Calculated properties

γ-TeO<sub>2</sub> (space group P2<sub>1</sub>2<sub>1</sub>2<sub>1</sub>, no. 19), ε_[100] = -3.6%, uniaxial
functional: HSE06
computed min. direct gap: 4.463 eV
experiment: unstrained TeO2 (alpha-TeO2 (paratellurite), P41212): smallest direct gap 3.79 eV (powder, diffuse reflectance spectroscopy)

hexagonal ZnPbSSe (space group P6<sub>3</sub>mc, no. 186)
functional: LDA
computed min. direct gap: 1.439 eV